Calculated properties

MACE-MPA-0 (machine-learned potential) run on HfCoNiSi2 (I-4m2, no. 119) finished: volume = 14 Å³/atom
DFT (PBEsol) run on rock salt ZrAs, (001) in-plane biaxial strain of +1% finished: volume = 20 Å³/atom; vs measured: unstrained ZrAs (P63/mmc): volume 20.16 Å³/atom (diffraction)
vdW-DF-cx run on In2B3N5 (Fmm2, no. 42) finished: volume = 11 Å³/atom
PBE+U run on Zn4CrGaO7 (P63/mmc) finished: volume = 12 Å³/atom
CHGNet 0.3.0 (machine-learned potential) run on L12 Ni3Fe (Pm-3m) finished: volume = 11 Å³/atom; vs measured: volume 11.14 Å³/atom (diffraction)
PET-OMat-S (machine-learned potential) run on MnCo3Ni (R3m, no. 160), at 6 GPa finished: volume = 10 Å³/atom
DFT (PBE) run on Li3LaPSb (P3m1) finished: volume = 20 Å³/atom
MACE-MPA-0 (machine-learned potential) run on Na2TaNbO6 (R3, no. 146), (0001) in-plane biaxial strain of +2% finished: volume = 13 Å³/atom
PET-OMat-S+D3(BJ) (machine-learned potential) run on cristobalite-type GeO2 (P41212, no. 92) finished: volume = 15 Å³/atom; vs measured: GeO2 (P42/mnm): volume 9.22 Å³/atom (diffraction)
optB88-vdW run on HfN (F-43m, no. 216) finished: volume = 15 Å³/atom; vs measured: HfN (Fm-3m): volume 11.53 Å³/atom (diffraction)
PET-OMAD-S (machine-learned potential) run on GeSi9C2 (Cm, no. 8), (010) in-plane biaxial strain of -3% finished: volume = 16 Å³/atom
DFT (PBEsol) run on Mg2CdZnS4 (P4/mmm, no. 123) finished: volume = 18 Å³/atom
DFT-LDA run on Ti2SiC (P-6m2, no. 187) finished: volume = 13 Å³/atom
AM05 run on wurtzite SiGe (P63mc, no. 186) finished: volume = 21 Å³/atom
DFT (r2SCAN) run on Ba2GaTaO6 (P4/mmm, no. 123), (100) in-plane biaxial strain of -1.2% finished: volume = 13 Å³/atom
DFT (PBE) run on In3Ga2SbN6 (P3m1, no. 156) finished: volume = 15 Å³/atom